monoclinic LaGa₃(0 1 0) [C2/m], 10.6 Å thick film | LDA | calculated band gap Eg 0.00 eV
trigonal ordered AlAs₀.₅Sb₀.₅(11-20) [P3m1], 8.3 Å thick film | HSE12 | calculated band gap Eg 2.11 eV
orthorhombic silver indium disulfide | HSE06 | calculated band gap Eg 1.66 eV; vs measured: band gap 1.94 eV (powder, diffuse reflectance)
monoclinic Ag₂GeS₃ [Cc] | TPSSh | calculated band gap Eg 1.31 eV; vs measured: Ag2GeS3 (Cmc21): band gap 1.98 eV (optical absorption edge)
rhombohedral RuIr₄(10-11) [R-3m], 7.0 Å thick film | LDA | calculated band gap Eg 0.00 eV
tetragonal MgTl₂SiTe₄ [I-42m] | HSE06 | calculated band gap Eg 1.15 eV
PdAg5Sn2 [P3m1], (11-20) surface, 7.7 Å film | HSE06 | calculated band gap Eg 0.00 eV
rhombohedral Ti₂Ru₃Sb₂(11-20) [R3m], 8.7 Å thick film | PBEsol | calculated band gap Eg 0.00 eV
Hf₅C₄N, slab model of the (100) surface, slab thickness ca. 11 Å, Miller indices {310} in the underlying cubic lattice, Si substitution at the outermost C positions | HSE06 | calculated band gap Eg 0.00 eV
hexagonal MnFeAs(10-10) [P-62m], 5.4 Å thick film | HISS | calculated band gap Eg 0.00 eV
monoclinic Bi₃GaO₆(0 0 1) [P2₁/c], 8.1 Å thick film | LDA | calculated band gap Eg 2.49 eV
Fe7Ni2, (0001) film, about 7 Å thick ({111} on the underlying cubic axes), with Co for the outermost Fe | HISS | calculated band gap Eg 0.00 eV
orthorhombic BaS₃ (barium trisulfide) [Aea2] | DD-PBE0 | calculated band gap Eg 2.59 eV; vs measured: BaS3 (P-421m): band gap 2.51 eV (nanostructure, diffuse reflectance)
monoclinic Ni₂ZnSn₄ [C2/m] | MGGAC | calculated band gap Eg 0.00 eV
orthorhombic Ti₂Sn(0 0 1) [Cmcm], 8.9 Å thick film | r2SCAN+D3(BJ) | calculated band gap Eg 0.00 eV
Ni3In4 [C2/m] | HISS | calculated band gap Eg 0.00 eV
orthorhombic Na₂ZnCl₂Br₂ [Cmmm] | HSE06 | calculated band gap Eg 4.64 eV
scheelite-type sodium rhenate(VII), (0 0 1)-oriented surface, 11.5 Å thick film | HSE06@PBE | calculated band gap Eg 5.17 eV
trigonal ordered Cd₀.₂₅Hg₀.₅Zn₀.₂₅S(11-20) [P3m1], 6.1 Å thick film | HSE06 | calculated band gap Eg 2.44 eV
trigonal CuZnOS(11-20) [P3m1], 5.0 Å thick film | r²SCAN | calculated band gap Eg 0.00 eV
Ga2Al3PAs4 [Imm2] | TASK | calculated band gap Eg 2.24 eV
rhombohedral AgSnCl₃(10-10) [R-3], 4.1 Å thick film | HSE06 | calculated band gap Eg 4.21 eV
ScZnIn₂, slab model of the (001) surface, ~7 Å slab cut parallel to {0001} of the hexagonal parent structure, with Hg occupying the outermost In sites | WC | calculated band gap Eg 0.00 eV
monoclinic ZrTaC₂(0 1 0) [C2/m], 4.8 Å thick film | PBEsol | calculated band gap Eg 0.00 eV